Q: What does DFT-r2SCAN give for the (112) surface of BiAuCl<sub>4</sub> in P4<sub>1</sub>22?
A: The E<sub>surf</sub> is 0.1 J m-2.

Task: estimate the DFT-HSE06 result for SnGeSi2As4 in C2/m.
Answer: calculated band gap 0.2 eV

Q: What does DFT-r2SCAN give for Ta<sub>2</sub>Os<sub>5</sub>Ga<sub>2</sub> in Cmcm?
A: The total magnetic moment per atom is 0.0 Bohr magnetons per atom.

Q: What does an estimate of Ce³⁺'s light (r²SCAN+U ΔSCF and a learned potential's force constants) give for BaLuGaO<sub>2</sub>Se<sub>2</sub> in Pnma?
A: The estimated ΔE<sub>Stokes</sub>(Ce³⁺) is 0.35 eV and the estimated FWHM of each of the two Ce³⁺ emission bands at room temperature is 249 meV.

Q: What does r²SCAN+rVV10 give for soluble anhydrite (CaSO<sub>4</sub>) in P6<sub>2</sub>22?
A: The Wulff-averaged surface energy is 0.56 J m-2, the Wulff area ratio A<sub>hkl</sub>/A<sub>total</sub> for the dominant form is 62 %, the flatness of the equilibrium crystal shape is 1, the elongation of the Wulff shape is 1.59, the equilibrium morphology sphericity is 0.89 and the energy of formation of a 5 nm nanocrystal is -2.352 eV atom⁻¹.

Q: What does r²SCAN+rVV10 give for NaBa<sub>7</sub>Bi<sub>3</sub>Te<sub>3</sub> in R3?
A: The B<sub>0</sub> is 27 GPa.

Task: estimate the DFT-PBEsol result for PbCu<sub>2</sub>O<sub>2</sub> in C2/c.
Answer: B<sub>0</sub> 60 GPa

Task: estimate the DFT-r2SCAN result for CoGe in P6/mmm.
Answer: total magnetic moment per atom 0.0 Bohr magnetons per atom

Task: estimate the r²SCAN+rVV10 result for Mg7Sc14Zr2Te28Se4 in Cmm2.
Answer: mean atomic volume 31 Å³/atom

Task: estimate the optB86b-vdW result for PbBi<sub>2</sub>O<sub>4</sub> in C2.
Answer: ρ 8.84 g/cm³

Q: What does HSEsol give for monoclinic Na2PaTaO6 in P21/c?
A: The total magnetic moment per atom is 0.0 Bohr magnetons per atom.

Task: estimate the r²SCAN+U result for the (201) surface of GeMoO<sub>4</sub> in Cmmm.
Answer: E<sub>surf</sub> 1.4 J m-2